Simulation summary

## YN (Fm-3m), using the InN cell parameters
DFT (PBE) results
mean distance to the nearest neighbour: 2.355 Å
mean distance from the Y site to its 6 nearest neighbours: 2.355 Å

## Ti3SrBa2O9 (Cm), (001) plane strained biaxially by -0.5%
PBE+U results
remark: doubtful
mean electron mass: 0.66 m_e

## CuAu-I-type MnIr, (110) plane strained biaxially by -2.4%
DFT (PBE) results
lattice constant a: 2.701 Å
lattice constant c: 3.524 Å
density: 15.97 g/cm³
mean distance to the nearest neighbour: 2.569 Å
shortest distance from Mn to its first shell of neighbours: 2.569 Å
longest distance from Mn to its first shell of neighbours: 2.701 Å
measured: unstrained MnIr (P4/mmm): a = 2.726, c = 3.643 Å (diffraction)

## TaNbN2 (P3m1), +1% uniaxial strain along [11-20]
rSCAN results
density of states within about 0.4 eV of the Fermi level: 0.170 states/eV per atom
energy relative to the unstrained cell: 1.672 meV/atom
uniaxial stress, positive in tension: 5.291 GPa

## Bi2Mg2Ca (P-3m1), +3% [0001] uniaxial strain
DFT-LDA results
volume: 29.0 Å³/atom
measured: unstrained Bi2Mg2Ca (P-3m1): volume 29.76 Å³/atom (diffraction)

## NiPdGe2 (Pmn21)
DFT (PBEsol) results
density of states within about 0.2 eV of the Fermi level: 0.308 states/eV per atom

## GeSb2Se2Te2 (I-4m2)
DFT (PBE) results
energy of formation: -0.06 eV/atom

## Cu2OSe (C2)
PET-OMat-S (machine-learned potential) results
bulk modulus: 89 GPa

## Tl2LiInCl6 (P4/mmm)
DFT (PBE) results
calculated band gap: 1.60 eV

## ordered Mg0.5Zn0.5O (R-3m), -2.25% [0001] uniaxial strain
HSE06@PBE results
calculated band gap: 4.59 eV
measured: Mg0.5Zn0.5O (alloy): band gap 4.5 eV (film, metastable solid solution)

## Hf2CN (R-3m), +0.5% [100] uniaxial strain
DFT (PBE) results
lattice constant a: 3.259 Å
lattice constant c: 15.90 Å
density: 13.08 g/cm³
mean distance to the nearest neighbour: 2.292 Å
shortest distance from Hf to its first shell of neighbours: 2.286 Å
longest distance from Hf to its first shell of neighbours: 2.318 Å

## Ga3PSb2 (Imm2), -3.6% biaxial strain in the (010) plane, other dimensions held
DFT (r2SCAN) results
remark: without LO-TO splitting
top optical phonon: 380 cm-1

## CsNaF2 (P4/mmm)
GW (G₀W₀@PBE) results
calculated smallest direct gap: 7.428 eV

## V2CrNaO7 (P2/c)
PBE+U results
lattice constant a: 8.926 Å
lattice constant b: 4.959 Å
lattice constant c: 6.931 Å
β of the conventional cell: 112.4 °

## PdTe2 (Pa-3)
LAK results
remark: doubtful: it includes the strain energy of another functional's geometry
energy of formation: -0.19 eV/atom
measured: PdTe2 (P-3m1): formation enthalpy -0.2617 eV/atom (298.15 K, solution calorimetry)

## Ti3SiO8 (R-3)
PET-OMat-S+D3(BJ) (machine-learned potential) results
volume: 9.0 Å³/atom